Q: What does HSE06@PBE give for NaK3S2 [Fd-3m]?
A: The computed lowest direct band-gap energy E_dir is 2.832 eV.

Task: estimate the GGA-PBE result for orthorhombic SrSbBr [Fmmm].
Answer: theoretical density 4.641 g/cm³, mean nearest-neighbor separation 3.008 angstrom, unit-cell edge length a 7.673 angstrom, b-axis length 9.235 angstrom, lattice parameter c 11.69 angstrom and mean Sr-site bond distance (CN = 4) 3.140 angstrom

Task: estimate the GGA-PBE result for a two-dimensional (2D) nanosheet of GeInSbTe4 (fixed GeBiSbTe4 cell).
Answer: computed band gap 0.17 eV

Measurements on unstrained BiI (C2/m) find a band gap of 0.09 eV (ARPES).
Q: What does HSE give for beta-bismuth(I) iodide [C2/m] (biaxial ε_∥ = +3%, (001) plane)?
A: The computed band gap is 0.83 eV.

Task: estimate the r²SCAN+D4 result for tetragonal CaBiS2F [P4/nmm] (remark: doubtful: it includes the strain energy of another functional's geometry).
Answer: heat of formation -2.01 eV per atom

Q: What does GGA-PBEsol give for Sc4InN5 [R-3m] (+1.5% biaxial strain in the (0001) plane)?
A: The computed lowest direct band-gap energy E_dir is 1.444 eV.

Q: What does r²SCAN give for rhombohedral potassium metaniobate?
A: The computed band gap is 2.60 eV.

Q: What does DFT-LDA give for orthorhombic TiF2Cl2 [Cmmm] (biaxial ε_∥ = -0.5%, (010) plane) (remark: doubtful)?
A: The electron effective mass m* is 1.30 m0.

Q: What does DFT-LDA give for orthorhombic In2TeS [Amm2]?
A: The theoretical density is 6.065 g/cm³, the mean nearest-neighbor separation is 2.728 angstrom, the unit-cell edge length a is 6.705 angstrom, the b-axis length is 11.35 angstrom and the lattice parameter c is 11.21 angstrom.

Task: estimate the GGA-PBEsol result for tetragonal GeVCSn [P-4m2].
Answer: total magnetic moment per atom 0.24 μ_B/atom

Task: estimate the rVV10 result for Na2PtH6 [Fm-3m] (+3% biaxial strain in the (001) plane).
Answer: elastic strain energy 2.594 meV/atom and half-trace of the in-plane stress tensor (compression negative) 1.377 GPa

Task: estimate the DFT-LDA result for tetragonal MgCuSe2 [P4mm].
Answer: density of states within about 0.4 eV of the Fermi energy 0.374 states/eV per atom

Q: What does AM05 give for Ti4MoCN4 [R3m] (remark: doubtful: it includes the strain energy of another functional's geometry)?
A: The heat of formation is -1.41 eV per atom.

Task: estimate the r²SCAN+rVV10 result for trigonal MgCuO2 [P3m1] (remark: doubtful: it includes the strain energy of another functional's geometry).
Answer: heat of formation -1.75 eV per atom

Q: What does PBE0@PBE give for tetragonal Cs2RbF3 [I4/mmm] (biaxial ε_∥ = +1.2%, (110) plane)?
A: The computed lowest direct band-gap energy E_dir is 8.047 eV.

Q: What does GGA-PBE give for orthorhombic TiSi (titanium monosilicide) [Cmmm] (biaxial ε_∥ = -1.2%, (100) plane) (remark: without LO-TO splitting)?
A: The highest Γ-point phonon frequency is 362 1/cm.

Task: estimate the PET-OMAD-S (machine-learned potential) result for InY3Al2N6 [P3m1].
Answer: atomic volume 15.0 Å³ per atom

Task: estimate the PBE+D3(BJ) result for hexagonal Ga2SeS [P-6m2] (+2% strain along [1-100], no Poisson relaxation).
Answer: direction-averaged hole mass m_h (harmonic mean) 0.275 m0, elastic strain energy 2.513 meV/atom and longitudinal stress in uniaxial tension (+) or compression (−) 1.923 GPa

Q: What does GGA-PBE give for tetragonal BeZnS2 [I-42d]?
A: The direction-averaged hole mass m_h (harmonic mean) is 0.459 m0, the Voigt–Reuss–Hill shear modulus is 46.78 GPa, the Hill-averaged Young's modulus is 117.5 GPa, the C11 is 124.9 GPa and the C12 is 59.85 GPa.

Task: estimate the GGA-PBE result for orthorhombic MnFe2Pt2Ni7 [Pmmm] (fixed MnFe2Co2Ni7 cell).
Answer: computed band gap 0.00 eV

Task: estimate the GGA-PBE result for orthorhombic platinum monosilicide.
Answer: density of states within about 0.2 eV of the Fermi energy 0.245 states/eV per atom

Task: estimate the GGA-PBE result for B3NPAs [P3m1].
Answer: heat of formation -0.02 eV per atom

Q: What does HSE06@PBE give for a two-dimensional (2D) nanosheet of PtO2 (platinic oxide) (isotropic in-plane strain of -1.6%)?
A: The valence band maximum below the vacuum level is 8.12 eV.

Q: What does GGA-PBE give for orthorhombic YCoGa [Pnma]?
A: The heat of formation is -0.50 eV per atom.